## HgLiK2F6 (Fm-3m)
DFT (LDA) results
calculated band gap: 0.00 eV

## InTaOBr4 (C2), sheet, 2 layers
HSEsol+SOC results
calculated band gap: 1.54 eV

## Mg4PtCu (I422), (100) surface, 12.8 Å film
HSE12s results
calculated band gap: 0.00 eV

## Al2Se5 (C2/m), sheet, 1 layer
HSE06+D3 results
calculated band gap: 2.38 eV

## Ba3GeO (Pnma), (100)-oriented surface, 3.8 Å film
DFT-HSE06 results
calculated band gap: 0.19 eV
experimental value: bulk Ba3GeO (orthorhombic inverse perovskite, Pnma): band gap 0.58 eV (ceramic, 300 K, diffuse reflectance)

## YCaSeS (R3m), (11-20)-oriented surface, 5.9 Å film
HISS results
calculated band gap: 0.00 eV

## Zn2CdMg2S5 (I-4m2), (100)-oriented surface, 5.9 Å film
DFT-r2SCAN results
calculated band gap: 2.76 eV

## CdSbO3 (R3)
DFT-r2SCAN results
calculated band gap: 1.57 eV

## AgH3NBr (P21/m), (010)-oriented surface, 14.8 Å film
HISS results
calculated band gap: 4.30 eV

## Pt2CoFe (Cm), (010)-oriented surface, 4.0 Å film
PBEsol+DMFT results
calculated band gap: 0.00 eV

## Ba3PdO4 (I4/mmm)
TASK results
calculated band gap: 2.49 eV

## Pt2ScSi (Cmcm), (010)-oriented surface, 4.9 Å film
DFT-r2SCAN results
calculated band gap: 0.00 eV

## Ga2ZrSc2, (101) slab, about 12 Å thick (on the ordered crystal's own axes), with Al for the outermost Ga
HISS results
calculated band gap: 0.00 eV

## SrSeO4 (Cmcm), (100)-oriented surface, 11.2 Å film
DFT-HSE06 results
calculated band gap: 6.03 eV

## Mg3Ca (P63/mmc), (0001)-oriented surface, 10.6 Å film
optB88-vdW results
calculated band gap: 0.00 eV

## GaAl3P2Sb2 (Pm)
SCAN results
calculated band gap: 0.31 eV

## AgFeO2, (001) film, about 10 Å thick (on the ordered crystal's own axes), with Na for the outermost Ag
DFT-HSE06 results
remark: doubtful: the run may have ended in a false, metastable or unconverged electronic or spin state
calculated band gap: 2.16 eV

## AlCuNiTi, (110) slab, about 8 Å thick
DFT-r2SCAN results
calculated band gap: 0.00 eV

## GaInRh2Zr2 (Amm2)
DFT-PBEsol results
calculated band gap: 0.00 eV

## PtPdCaGe2 (P4/nmm), (100)-oriented surface, 4.3 Å film
DFT-HSE06 results
calculated band gap: 0.00 eV

## Li2O (P42/mnm), (001) surface, 4.6 Å film
GW (G₀W₀@PBEsol) results
calculated band gap: 5.05 eV
experimental value: bulk Li2O (Fm-3m): band gap 8.0 eV

## BiHgBaNa (F-43m), (110)-oriented surface, 14.1 Å film
mBEEF results
calculated band gap: 0.54 eV

## Y3Au5 (P-62m), (10-10) surface, 12.6 Å film
N12 results
calculated band gap: 0.00 eV

## AlB2-type HfB2 (P6/mmm)
optB88-vdW results
calculated band gap: 0.00 eV
experimental value: band gap 0 eV (a metal, no gap)